Calculations on Ga2SeS [R3m] with HSE06@PBE yield a calculated lowest direct bandgap of 1.870 eV. In the lab, AlN (F-43m) shows a smallest direct gap of 5.93 eV (film, spectroscopic ellipsometry). With HSE06, we obtain for 3C-aluminum nitride a calculated lowest direct bandgap of 5.548 eV. With rev-vdW-DF2, we obtain for the (112̄0) surface plane of potassium yttrium tetrafluoride (KYF₄) [R3̄m] (5.9-Å-thick slab) a calculated lowest direct bandgap of 6.057 eV. Experimentally, GaP (P63mc) has a band gap of 2.19 eV (nanostructure, film, 10 K, photoluminescence excitation). With RPBE+D3, we obtain for the (112̄0) surface plane of wurtzite gallium phosphide (7.7-Å-thick slab) a calculated lowest direct bandgap of 1.986 eV. With HSE06@PBE, we obtain for a (001) film of MgSiO3 (about 7 Å thick, with S for the outermost O) a calculated lowest direct bandgap of 2.899 eV. Calculations on the (001) surface plane of ordered Ge₀.₅Si₀.₅O₂ [P2₁] (14.3-Å-thick slab) with PBE+D3 yield a calculated lowest direct bandgap of 2.702 eV. When bulk Cs2O (R-3m) is measured, the smallest direct gap is 2.2 eV (powder, 4.2 K, optical absorption). With HSE06@PBE, we obtain for the (112̄0) surface plane of cesium oxide (Cs₂O) [R3̄m] (8.5-Å-thick slab) a calculated lowest direct bandgap of 1.904 eV. Experiment gives BN (hexagonal layered, P63/mmc) a smallest direct gap of 6.36 eV (film, 300 K, photocurrent excitation spectroscopy). Calculations on boron nitride (BN) [P6̄m2] with PBE0@PBE yield a calculated lowest direct bandgap of 6.525 eV. Calculations on the (112̄0) surface plane of KYS₂ [R3̄m] (4.1-Å-thick slab) with r²SCAN+D3(BJ) yield a calculated lowest direct bandgap of 3.558 eV. Experiment gives bulk GaAs (F-43m) a band gap of 1.5 eV (300 K). With LDA, we obtain for the (110) surface of zinc-blende GaAs [F-43m] (4.0 Å film) a calculated lowest direct bandgap of 1.700 eV. With HSE06@PBE, we obtain for a 2D slab of BiSbTe₃ [P2₁/m] (2 layers thick) a calculated lowest direct bandgap of 0.743 eV. Calculations on a 2D slab of MgI₂O₆ [P3] (1 ML) with HSEsol yield a calculated lowest direct bandgap of 4.273 eV.